formula, space group, system, observed, functional, remark, result
Pd3S, Cmcm, -, -, BLYP, -, density of electronic states g(E) within roughly 0.2 eV on either side of the Fermi level 0.386 states/eV per atom
Ti2CrN3, I4/mmm, (001) plane strained biaxially by -0.75%, -, HSE06, -, maximum site-projected spin moment 2.558 Bohr magnetons
SrSnSe2, P4/mmm, -, -, vdW-DF, -, hole effective mass mh* harmonically averaged over directions 0.099 m₀; energy relative to the Cm phase 2.75 meV per atom
CaTcF6, R-3, -, -, PET-MAD-S 1.6 (machine-learned potential), -, θD from the mean sound velocity 350.6 K
CrRu2MoN4, P-3m1, -, -, SCAN, -, density of electronic states g(E) within roughly 0.2 eV on either side of the Fermi level 0.944 states/eV per atom
Tl3WO3F3, R3, pressurized to 4 GPa, -, BEEF-vdW, -, hole effective mass mh* harmonically averaged over directions 2.153 m₀
PdPtSi2, P4mm, [100] axis strained uniaxially by +1%, -, HSE06, -, density of electronic states g(E) within roughly 0.2 eV on either side of the Fermi level 0.132 states/eV per atom; energy relative to the unstrained structure 0.159 meV per atom; longitudinal stress in uniaxial tension (+) or compression (−) 0.465 GPa
ZrNi2Cd3, P6/mmm, -, -, SCAN, -, density of electronic states g(E) within roughly 0.2 eV on either side of the Fermi level 0.759 states/eV per atom
TaNb2, Fd-3m, -, -, PET-OMat-S (machine-learned potential), without LO-TO splitting, maximum zone-center phonon frequency (no LO-TO splitting) 357 cm-1
ZrTi2V6, C2/m, -, -, PBEsol, -, density of electronic states g(E) within roughly 0.2 eV on either side of the Fermi level 1.583 states/eV per atom; VRH shear modulus G 28.92 GPa; E_Hill 81.38 GPa; polycrystalline Poisson's ratio ν (Hill average) 0.407; isotropic aggregate VP 5.454 km s⁻¹; S-wave velocity of the polycrystalline material 2.158 km s⁻¹
MoCu2Co, Cmcm, -, -, PBEsol, -, D_calc 9.722 g/cm^3; average distance from each atom to its closest neighbor 2.403 Å; lattice parameter a 4.811 Å; b lattice parameter 9.566 Å; cell parameter along the c axis 4.186 Å; average distance from the Cu site to its 12 nearest neighbors 2.588 Å
Cs2InH4F, P4/mmm, -, -, vdW-DF3-opt1, -, computed band gap 0.93 eV
IrCo2AgAl4, R-3m, -, -, MACE-MPA-0 (machine-learned potential), -, lowest ω_opt(Γ) (< 0 if imaginary) 78.67 cm-1
B4 magnesium selenide, -, [1-100] axis strained uniaxially by -2.25%, "unstrained MgSe (hexagonal, P63mc): a = 4.145, c = 6.723 Å; unstrained MgSe (rock salt, Fm-3m): density 4.2 g/cm³", PBEsol, -, lattice parameter a 4.160 Å; cell parameter along the c axis 6.820 Å; D_calc 3.301 g/cm^3; average distance from each atom to its closest neighbor 2.557 Å; shortest Se–X distance (X in the first shell) 2.557 Å; d_max from Se to its first coordination shell 2.574 Å
Cd5Zn2Se2Te5, R3m, -, -, PBEsol, doubtful: the gap is so narrow that the bands may be inverted, me* 0.05 m₀
Ag3RhCo6, P3m1, -, -, HSEsol, -, density of electronic states g(E) within roughly 0.2 eV on either side of the Fermi level 0.324 states/eV per atom; spin polarisation near the Fermi level -23.32 %; maximum site-projected spin moment 2.231 Bohr magnetons
C6H14P4O4Te2, P-1, "+2.4% (001) biaxial strain, out-of-plane dimension fixed", -, DD-r²SCANH, -, computed minimum direct band gap 1.928 eV
ordered NaTaSe1.5S0.5, P3m1, (0001) plane strained biaxially by +1%, -, HSE06, -, lattice parameter a 3.511 Å; cell parameter along the c axis 14.70 Å; D_calc 7.162 g/cm^3; average distance from each atom to its closest neighbor 2.650 Å; shortest Se–X distance (X in the first shell) 2.604 Å; d_max from Se to its first coordination shell 2.932 Å
TlOI, Pmmn, -, -, r2SCAN, -, computed band gap 0.22 eV
TiNbSnS6, P-31c, -, -, HSE06+D3(BJ), -, computed band gap 0.00 eV
MnCo2Ge, Fm-3m, +0.8% biaxial strain in the (001) plane, "unstrained MnCo2Ge (Fm-3m): saturation moment per atom 1.25 μB (polycrystal, 4.2 K, magnetisation at 70 kOe)", r2SCAN, -, magnetic moment 1.26 μB per atom
BeHg3Te4, P-4m2, -, -, MS2, doubtful: it includes the strain energy of another functional's geometry, formation energy per atom -0.21 eV/atom
BeZn3Te4, P-4m2, -, -, mBJ, -, computed band gap 2.70 eV
Nb3MoAl2B2, P3m1, -, -, LDA, -, cell volume per atom 14.3 Å3/atom
Ti3MoCo2Si2Ge, Pm, -, -, r2SCAN, -, lattice parameter a 6.340 Å; b lattice parameter 3.449 Å; cell parameter along the c axis 6.358 Å; D_calc 6.550 g/cm^3; average distance from each atom to its closest neighbor 2.419 Å
AgInZnGeTe4, I-4, -, -, PET-OMAD-S (machine-learned potential), -, formation energy per atom -0.13 eV/atom
K2Sc2Bi2S, I4/mmm, -, -, r2SCAN, doubtful: it includes the strain energy of another functional's geometry, formation energy per atom -1.16 eV/atom
C2N2Te, Cmce, -, -, HSE06+D3, -, cell volume per atom 22.9 Å3/atom
AgTeS2, Pmn21, pressurized to 4 GPa, -, r2SCAN, -, lattice parameter a 3.479 Å; b lattice parameter 7.386 Å; cell parameter along the c axis 6.938 Å; D_calc 5.581 g/cm^3; average distance from each atom to its closest neighbor 2.359 Å; shortest Te–X distance (X in the first shell) 2.317 Å
Cr5Al2CN2, R-3m, ↑↓↑↓ spin stacking of (11-20) planes, -, PBEsol, -, density of electronic states g(E) within roughly 0.4 eV on either side of the Fermi level 0.795 states/eV per atom; maximum site-projected spin moment 1.915 Bohr magnetons; energy difference ΔE relative to the ferromagnetically initialised solution -18.23 meV per Cr atom
YCuSi, P4/nmm, -, -, HSE06, -, density of electronic states g(E) within roughly 0.2 eV on either side of the Fermi level 0.245 states/eV per atom
MoRh3Al2, P4/mmm, -, -, PBEsol, -, elastic constant C44 159.6 GPa; polycrystalline Poisson's ratio ν (Hill average) 0.263; isotropic aggregate VP 6.681 km s⁻¹; S-wave velocity of the polycrystalline material 3.788 km s⁻¹; θD from the mean sound velocity 526.8 K